With r2SCAN, we obtain for α-quartz GeO2 in P3121 a volume per atom of 13.6 Å3/atom. Experiment gives it a volume of 13.53 Å³/atom (diffraction).